{"compound": "Gd₂IrSi₃", "space_group": "#191", "method": "PBE+U", "net magnetic moment [μB per atom]": 1.78}
{"compound": "MnPtGa", "space_group": "#194", "system": "biaxial ε∥ = -0.8%, (0001) plane", "method": "PBE", "net magnetic moment [μB per atom]": 1.09, "experimental value": "unstrained MnPtGa (P63/mmc): saturation moment per atom 1.1 μB (single crystal, 2 K, SQUID-VSM magnetometry)"}
{"compound": "rutile FeF2", "space_group": "P42/mnm", "system": "-1% biaxial strain in the (001) plane", "method": "rSCAN", "net magnetic moment [μB per atom]": 0.00, "experimental value": "FeF2 (amorphous): saturation moment per atom 1.3 μB (film, approximate; saturated at high field, below 21 K, magnetization)"}
{"compound": "Cu₂MnSn", "space_group": "#63", "method": "optB88-vdW", "net magnetic moment [μB per atom]": 0.86, "experimental value": "Cu2MnSn (Fm-3m): saturation moment per atom 1.028 μB (saturation magnetisation)"}
{"compound": "Li₃V₃ZnO₈", "space_group": "#12", "method": "r²SCAN", "net magnetic moment [μB per atom]": 0.13}
{"compound": "PbSrRu₂O₆", "space_group": "#44", "method": "PBEsol", "net magnetic moment [μB per atom]": 0.31}
{"compound": "MnTe", "space_group": "#63", "system": "+1.2% [010] uniaxial strain", "method": "PBE", "net magnetic moment [μB per atom]": 0.00}
{"compound": "layered LiNiO₂", "method": "r²SCAN", "net magnetic moment [μB per atom]": 0.25}
{"compound": "CrWSb₂", "space_group": "#164", "method": "PW91", "net magnetic moment [μB per atom]": 0.94}
{"compound": "RuFe₆", "space_group": "#12", "system": "-1.5% [010] uniaxial strain", "method": "PBEsol", "net magnetic moment [μB per atom]": 2.00}
{"compound": "ZrV₂SSe₅", "space_group": "#156", "method": "r²SCAN+rVV10", "net magnetic moment [μB per atom]": 0.23}
{"compound": "Co2Ge", "space_group": "Pnma", "system": "+2% biaxial strain in the (010) plane, other dimensions held", "method": "PBEsol", "net magnetic moment [μB per atom]": 0.38}